DFT results

Ga2AlBAs4 (Pm)
functional: DFT (PBE)
V/N: 21.1 Å^3/atom

zinc-blende GaN (F-43m)
functional: DFT (PBEsol)
V/N: 11.4 Å^3/atom
experiment: GaN (P63mc): volume 11.52 Å³/atom (diffraction)

Fe₂Co₃Ga (P4/mmm)
functional: PET-OMat-S (machine-learned potential)
V/N: 11.7 Å^3/atom

AlIn2GaAs3P (Cm)
functional: PET-OMat-S+D3(BJ) (machine-learned potential)
V/N: 24.8 Å^3/atom

Ru₂Al₃ (I4/mmm)
functional: DFT (PBEsol)
V/N: 13.5 Å^3/atom

HfSnGe4Si2O16 (Cm)
functional: r2SCAN meta-GGA
V/N: 9.7 Å^3/atom

HfZrNbTe₆ (Cm)
functional: PBE+D3(BJ)
V/N: 27.0 Å^3/atom

CsPbBrCl₂ perovskite (P4/mmm)
functional: PET-OMat-S+D3(BJ) (machine-learned potential)
V/N: 38.1 Å^3/atom

CuPt-ordered In₀.₅Al₀.₅P
functional: PET-OMat-S (machine-learned potential)
V/N: 23.5 Å^3/atom

ilmenite-type MnNiO3 (R-3)
functional: DFT (PBE)
remark: not the ground state
V/N: 9.7 Å^3/atom

N-phase NaNbO₃
functional: SevenNet-0 (machine-learned potential)
V/N: 12.6 Å^3/atom
experiment: volume 11.93 Å³/atom (84 K, diffraction)

Cs₄H₄SeS₃O₁₆ (P1)
functional: DFT (PBEsol)
V/N: 16.5 Å^3/atom

MoNi₄ (I4/m)
functional: MACE-MPA-0 (machine-learned potential)
V/N: 11.8 Å^3/atom
experiment: volume 11.66 Å³/atom (diffraction)

Si₆CSn₃Ge₂ (Cm)
functional: DFT (PBE)
V/N: 21.0 Å^3/atom

ZnO (F-43m)
functional: PET-MAD-S 1.6 (machine-learned potential)
V/N: 11.8 Å^3/atom
experiment: ZnO (P63mc): volume 11.90 Å³/atom (293 K, diffraction)

TiGe₃O₈ (Imm2)
functional: DFT-LDA
V/N: 10.8 Å^3/atom